Computed values

When a tetragonal LiInO2(001) slab (film 4.6 angstroms in thickness) is calculated with HSE06@PBE, the computed bandgap is 2.0 eV. As measured, bulk LiInO2 (tetragonal, I41/amd) has a band gap of 4.0 eV (powder, UV-vis diffuse reflectance).
When monoclinic ordered W0.5Mo0.5S2 (space group Cm) is calculated with HSE06@PBE, the computed bandgap is 1.3 eV. As measured, W0.5Mo0.5S2 (alloy, P63/mmc) has a band gap of 1.4 eV (photoluminescence at ambient conditions).
We ran WC on Tl3AsSeS2 (space group Cm) and found that its computed bandgap is 0.8 eV.
We ran HSE06@PBE on an orthorhombic ordered Ge0.25Si0.75(010) slab (space group Imm2) (H-terminated 12.8 Å slab) and found that its computed bandgap is 1.1 eV.